Q: What does r²SCAN+D3(BJ) give for Mg11SbZn6S18 (P1)?
A: The maximum local spin moment is 0.330 Bohr magnetons.

Q: What does DFT-PBEsol give for YFeF6 (Fm-3m)?
A: The maximum local spin moment is 4.074 Bohr magnetons.

In the lab, LiCrGe2O6 (monoclinic pyroxene, low-temperature, P21/c) shows an ordered moment of 2.33 μB (powder, for Cr, neutron diffraction).
Q: What does PBEsol+U give for LiCrGe2O6 (C2/c)?
A: The maximum local spin moment is 2.961 Bohr magnetons.

Q: What does DFT-r2SCAN give for Tl2MnSnCl6 (11-20) (R-3) (11.1 Å thin film) (remark: not the ground state; doubtful: the result may have an error that comes from the set-up or the analysis)?
A: The maximum local spin moment is 4.504 Bohr magnetons.

Q: What does optPBE-vdW give for TlFeBr3 (001) (Pnma) (22.6 Å thin film)?
A: The maximum local spin moment is 3.449 Bohr magnetons.

Q: What does rVV10 give for an ultrathin sheet of PuBr3 (Cmcm) (1L)?
A: The maximum local spin moment is 4.808 Bohr magnetons.

Q: What does TM give for CuMoO4-III (100) (13.9 Å thin film) (remark: not the ground state)?
A: The maximum local spin moment is 0.615 Bohr magnetons.

Q: What does SOGGA give for RbCuMnTe2 (Imm2)?
A: The maximum local spin moment is 3.931 Bohr magnetons.

Task: estimate the PBEsol+SOC result for GdZnPO (11-20) (R-3m) (3.9 Å thin film).
Answer: maximum local spin moment 6.724 Bohr magnetons and magnitude of the largest atomic orbital magnetic moment 0.029 Bohr magnetons

Task: estimate the MVS result for a (010) film of Ti3V2C5 (about 8 Å thick, with Cr for the outermost Ti) (remark: doubtful).
Answer: maximum local spin moment 1.648 Bohr magnetons

When NiTa2O6 (P42/mnm) is measured, the ordered moment is 1.6 μB (for Ni, 1.5 K, neutron powder diffraction).
Task: estimate the DFT-HSE06 result for trirutile-type NiTa2O6.
Answer: maximum local spin moment 1.758 Bohr magnetons

Q: What does DFT-PBEsol give for an ultrathin sheet of CoTeMoO6?
A: The maximum local spin moment is 2.530 Bohr magnetons.

Task: estimate the r²SCAN+rVV10 result for RuPb3O6 (Cmc21).
Answer: maximum local spin moment 0.873 Bohr magnetons

Q: What does DFT-r2SCAN give for a (11-20) slab of FrCrSe2 (with a thickness of about 8 Å, orientation given in the ordered crystal's own axes)?
A: The maximum local spin moment is 3.274 Bohr magnetons.

Task: estimate the DFT-r2SCAN result for Cd4MnSe4Te (I-4).
Answer: maximum local spin moment 4.453 Bohr magnetons

Q: What does r²SCAN+rVV10 give for RuGaF6 (R-3)?
A: The maximum local spin moment is 0.731 Bohr magnetons.

Task: estimate the DFT-r2SCAN result for LiMnIrO6 (11-20) (P312) (10.0 Å thin film).
Answer: maximum local spin moment 2.594 Bohr magnetons

Q: What does DFT-HSE06 give for CsMnBr3 (10-10) (P6_3/mmc) (6.5 Å thin film) (remark: not the ground state)?
A: The maximum local spin moment is 4.652 Bohr magnetons.

Task: estimate the r²SCAN0 result for Rb2PuO2Cl4 (C2/m).
Answer: maximum local spin moment 2.287 Bohr magnetons

Q: What does DFT-PBEsol give for KGdTe2 (R-3m)?
A: The maximum local spin moment is 6.955 Bohr magnetons.

Task: estimate the rVV10 result for CaV2O5 (Pmmn) (remark: not the ground state).
Answer: maximum local spin moment 0.946 Bohr magnetons

Q: What does PBEsol+U give for InMnVF6 (11-20) (P312) (11.0 Å thin film)?
A: The maximum local spin moment is 4.697 Bohr magnetons.

Q: What does DFT-HSE06 give for KCoCl3 (10-10) (P6_3/mmc) (11.8 Å thin film)?
A: The maximum local spin moment is 2.711 Bohr magnetons.

Q: What does DFT-PBEsol give for an ultrathin sheet of VPt3S3Se5 (Cm) (2-layer-thick film)?
A: The maximum local spin moment is 1.347 Bohr magnetons.

Q: What does HISS give for the (100) surface of GdCuO3 (Pnma) (12.5 Å film)?
A: The maximum local spin moment is 6.939 Bohr magnetons.

Task: estimate the HSE06+D3(BJ) result for an ultrathin sheet of PbMn2Br6 (C2/m) (2-layer-thick film).
Answer: maximum local spin moment 4.664 Bohr magnetons

Q: What does WC give for Li2NiO2 (0001) (P-3m1) (4.9 Å thin film)?
A: The maximum local spin moment is 1.533 Bohr magnetons.

Task: estimate the DFT-PBEsol result for a silver substitutional on nickel in alpha-K3NiO2 (sublattice concentration 1/4).
Answer: maximum local spin moment 0.769 Bohr magnetons

Q: What does r²SCAN+D3(BJ) give for NaLa2IrO6 (P21/c)?
A: The maximum local spin moment is 0.967 Bohr magnetons.

Task: estimate the DFT-r2SCAN result for VP2O7 (P1).
Answer: maximum local spin moment 0.784 Bohr magnetons

Q: What does DFT-HSE06 give for MnAgAl2 (110) (P4/mmm) (9.8 Å thin film)?
A: The maximum local spin moment is 4.114 Bohr magnetons.

Q: What does PBEsol+SOC give for LaNdAl2O2Se4 (Cm)?
A: The maximum local spin moment is 2.911 Bohr magnetons and the magnitude of the largest atomic orbital magnetic moment is 2.062 Bohr magnetons.